Crystal; Symmetry; System; measured; Functional; Calculated band gap [eV]
Hf₂SnS₃O₃; -; nanosheet; -; HSE06@PBE; 2.1
Zn2SSe; P3m1; (11-20) surface, 3.9 Å film; -; HSE06@PBE; 4.0
PbSiGe₂; No. 160; (112̄0) slab, 8.5 Å thick layer; -; PBEsol; 0.0
Ru2Ir; -; (0001) film, about 13 Å thick ({111} on the underlying cubic axes); -; RPBE; 0.0
TiGeCSi; No. 156; -; -; PBE; 0.0
corundum-type indium oxide; No. 167; (0001) slab, 9.7 Å thick layer; bulk In2O3 (corundum type, R-3c): band gap 3.0 eV (approximate); HSE06@PBE; 2.8
SnGeSeTe; No. 160; (112̄0) slab, 4.2 Å thick layer; -; HSE06@PBE; 1.5
pyrite-type copper diselenide; -; (001) slab, 6.0 Å thick layer; bulk CuSe2 (Pa-3): band gap 0 eV (a metal, no gap); r2SCAN; 0.0
ordered In₀.₅Ga₀.₅P; No. 31; (100) slab, 4.0 Å thick layer; bulk In0.5Ga0.5P (alloy, F-43m): band gap 1.98 eV; HSE06@PBE; 2.5
rhombohedral lanthanum aluminate; No. 167; (112̄0) slab, 5.4 Å thick layer; bulk LaAlO3 (perovskite, R-3c): band gap 5.6 eV; PBE+D3; 3.8
Pb₃SnI₈; -; nanosheet; -; HSE06; 2.9
Ga₂AlN₃; No. 44; (010) slab, 4.7 Å thick layer; Ga2AlN3 (alloy, P63mc): band gap 4.09 eV (film, photoluminescence peak); HSE06@PBE; 2.5
NbC (niobium carbide); -; (001) thin film, ~11 Å thick, outermost Nb replaced by Ti; -; r2SCAN; 0.0
AlSb (aluminum antimonide); -; -; band gap 1.68 eV (27 K); HSE06; 1.9
In₂S₃ (indium sulfide); No. 167; (0001) slab, 11.6 Å thick layer; bulk In2S3 (I41/amd): band gap 2.1 eV; PW91; 0.8
TiMoSi4; F222; (110) surface, 6.0 Å film; -; LDA; 0.0